Formula; Space group; System; Theory; Remark; Result; expt.
hydrolysis of the Si–O bond of Si(OSiH3)(CH3)2-OSiH3 (a low-k organosilicate cluster model) in aqueous solution; -; 3 further explicit waters, in pure water, associative path; LC-ωPBE-D3(BJ)/SMD//B3LYP-D4; "this method missed its lab check; in ωB97M-V/SMD it lies below a neighboring minimum, so is no barrier from that side"; "Gibbs energy of the second transition state relative to the separated reactants (H transfer, 25 °C) 114.6 kJ/mol; Gibbs energy of the third transition state relative to the separated reactants (Si-O breaks and 2 H transfers, 25 °C) 125.2 kJ/mol"; -
clean Ir(111); -; Br atom (bonded to H, and to Ir of the surface) of intact adsorbed HBr, coverage 0.98 per nm²; PBEsol ΔSCF on r2SCAN+rVV10 geometries; at best metastable, as a reacted form is lower; core-level Br 3d5/2 binding energy (from the Fermi level, calibrated to one measured line) 70.38 eV; -
Mo((CH3)3CN)2(N(CH3)2)2 adsorbed on Mo(110) precovered with 3.4 C2H5 per nm²; -; 1.75 nm² cell; rev-vdW-DF2; "this method missed its lab check on clean surfaces; the layer rearranges into a higher form than its reference, and a lower one may exist"; "adsorption energy (negative if bound) -2.28 eV; change in adsorption energy from the clean surface (positive if weaker) 2.40 eV"; -
a-HfO2/a-SiO2 interface with a nearby oxygen vacancy; -; 3.1 Å into the amorphous SiO2 from interface 1, at a site bonded to 2 Si; TASK; "one site in one model; the same calculation in HSE06 missed its lab check"; "effective correlation energy U (charge +1) -0.05 eV; effective correlation energy U (charge 0) 2.41 eV; effective correlation energy U (charge -1) 0.51 eV"; -
atomic F adsorbed on Si0.5Ge0.5(100)-(2×1), with one Cl on each dimer atom; -; coverage 0.82 per nm²; r2SCAN+rVV10; "one random arrangement of the alloy; a bond of the surface opens"; "net Bader charge on the adsorbate -0.89 e; vacuum level shift on adsorption -0.04 eV; magnitude of the adsorbate's Hirshfeld spin moment 0.00 μB"; -
formation of PtH(CH3)Cl2(CO) from PtCl2(CO) and CH4 by gas-phase oxidative addition; -; -; ωB97M-V//ωB97X-D3(BJ); this method missed its lab check on activation energies; activation enthalpy at 298 K (from separated reactants, singlet path) 41.5 kJ/mol; -
H1 Ni1; #225; -; PBEsol; -; lattice constant a 3.671 Å; a = 3.732 Å (powder, 100 K, X-ray diffraction)
a regular Si-Si bond near the interface of nitrided SiO2 on Si(001); -; 1.2 Å into the Si from interface 1; HISS; "one site in one model; shallow levels aren't counted"; stable charge across the gap of Si 0.00 e; -
Pt/1T-HfSe2 monolayer with one upper-face Se monovacancy (one Pt atom, no substrate); -; -; HSE06+rVV10 on r2SCAN+rVV10 geometries; the same calculation in r2SCAN+rVV10 missed its lab check; "binding energy (at its deepest site, against the free atom, positive if bound) 7.32 eV; energy relative to the free atom (at the transition state for passing through) -5.24 eV; energy relative to an adatom on the pristine sheet (at its deepest site) -2.99 eV; energy relative to an adatom on the pristine sheet (at the transition state for passing through) -0.91 eV"; -
reduced-density amorphous InGaZnO4 (ρ = 5.24 g cm⁻³); -; "O atom (bonded to 1 In and 3 Zn; to 2 In and 2 Zn without the defect; 3.87 Å from the defect) at an O vacancy (charge 0; the missing O was bonded to 1 In, 1 Ga and 1 Zn; nearest metals Ga at 1.4 Å, Zn at 1.8 Å, In at 2.2 Å, Zn at 3.0 Å and In at 3.5 Å)"; r2SCAN; "not checked against measurements; a learned potential made the glass; with the core hole its sign may differ"; "initial-state O 1s binding-energy shift (relative to its element's mean in the defect-free film) -0.33 eV; initial-state O 1s binding-energy shift (relative to the same atom without the defect) -0.21 eV"; -
one Ag adatom on 6% biaxially tensile-strained free-standing monolayer 1H-MoS2 with two S vacancies, one on each face, as near as they can be; -; -; HSE06+rVV10 on r2SCAN+rVV10 geometries; "not checked against measurements; leaving the opening costs more"; barrier to pass through the sheet from where it lands 0.36 eV; -
gas-phase reaction Ti(N(CH3)2)3Cp → Ti(CH3NCH2)(N(CH3)2)Cp + HN(CH3)2; -; -; ωB97M-V//PBE0-D3(BJ); not checked against measurements; reaction enthalpy at 298 K 145.6 kJ/mol; -